At the PBEsol level, Zn2CaP2 (space group P-3m1) (-1.5% biaxial strain parallel to (10-10)) (remark: without LO-TO splitting) shows a highest Γ-point phonon frequency of 310 cm-1.
At the LDA level, Ga4TeSe2S (space group R3m) (remark: without LO-TO splitting) shows a highest Γ-point phonon frequency of 318 cm-1.
According to PET-OMat-S (machine-learned potential), Fe2RuNiB2 (space group Fmm2) (remark: without LO-TO splitting) has a highest Γ-point phonon frequency of 509 cm-1.
According to GFN1-xTB (tight binding), Sn2Ge5Si5 (space group P3m1) (remark: without LO-TO splitting) has a highest Γ-point phonon frequency of 449 cm-1.
According to PET-OMat-S (machine-learned potential), WGe2SiO8 (space group C2) (remark: without LO-TO splitting) has a highest Γ-point phonon frequency of 1036 cm-1.
At the PBEsol level, WC-type MoN (space group P-6m2) (-1% biaxial strain in the (10-10) plane) (remark: without LO-TO splitting) shows a highest Γ-point phonon frequency of 528 cm-1.
At the SevenNet-l3i5 (machine-learned potential) level, CSi2O6 (space group C2) (remark: without LO-TO splitting) shows a highest Γ-point phonon frequency of 1149 cm-1.
At the PET-OMat-S (machine-learned potential) level, Ge3SSeTe (space group I4mm) (remark: without LO-TO splitting) shows a highest Γ-point phonon frequency of 240 cm-1.
At the r2SCAN level, an atomically thin sheet of WSeTe (remark: without LO-TO splitting) shows a highest Γ-point phonon frequency of 277 cm-1.
According to PET-MAD-S 1.6 (machine-learned potential), ZrTi2VSi4 (space group Pmm2) (remark: without LO-TO splitting) has a highest Γ-point phonon frequency of 413 cm-1.
At the revPBE level, IrRu (space group P4/mmm) (remark: without LO-TO splitting) shows a highest Γ-point phonon frequency of 166 cm-1.
According to MACE-MPA-0 (machine-learned potential), NbBiK4Cl12 (space group R-3m) (remark: without LO-TO splitting) has a highest Γ-point phonon frequency of 348 cm-1.
At the PBE level, Na2MgCd (space group P63/mmc) (+4.5% uniaxial strain along [1-100]) (remark: without LO-TO splitting) shows a highest Γ-point phonon frequency of 205 cm-1.
At the PET-OMAD-S (machine-learned potential) level, InZnScC2 (space group P-4m2) (remark: without LO-TO splitting) shows a highest Γ-point phonon frequency of 523 cm-1.
At the PET-MAD-S 1.6 (machine-learned potential) level, AgKBr2 (space group P-3m1) (remark: without LO-TO splitting) shows a highest Γ-point phonon frequency of 153 cm-1.
According to PET-MAD-S 1.6 (machine-learned potential), WSn2SiO8 (space group R3m) (remark: without LO-TO splitting) has a highest Γ-point phonon frequency of 1100 cm-1.
According to PBEsol, Zr2N2O (space group I4/mmm) (remark: without LO-TO splitting) has a highest Γ-point phonon frequency of 757 cm-1.
At the SevenNet-l3i5 (machine-learned potential) level, GaIn2ScO6 (space group R3) (remark: without LO-TO splitting) shows a highest Γ-point phonon frequency of 598 cm-1.
Experimentally, unstrained GeTe (rhombohedral ferroelectric, R3m) has a highest zone-centre phonon of 127 cm⁻¹ (Raman scattering). At the PBEsol level, α-germanium telluride (+1.6% equibiaxial strain in (0001), other strain components zero) (remark: without LO-TO splitting) shows a highest Γ-point phonon frequency of 121 cm-1.
According to PET-OMAD-S (machine-learned potential), cubic perovskite calcium titanate (remark: without LO-TO splitting) has a highest Γ-point phonon frequency of 574 cm-1.
At the r2SCAN level, PbLu3S4 (space group Pm-3m) (remark: without LO-TO splitting) shows a highest Γ-point phonon frequency of 242 cm-1.
At the PBEsol level, Pb2ZrTiO6 (space group P4mm) (remark: without LO-TO splitting) shows a highest Γ-point phonon frequency of 763 cm-1.
In experiments on NbC (Fm-3m), the zone-centre TO phonon is 17 THz (zone-centre optical mode, TO and LO not distinguished). At the PBEsol level, rock-salt NbC (space group Fm-3m) (remark: without LO-TO splitting) shows a highest Γ-point phonon frequency of 541 cm-1.
At the MACE-MPA-0 (machine-learned potential) level, NbRhSr4O8 (space group C2/m) (remark: without LO-TO splitting) shows a highest Γ-point phonon frequency of 735 cm-1.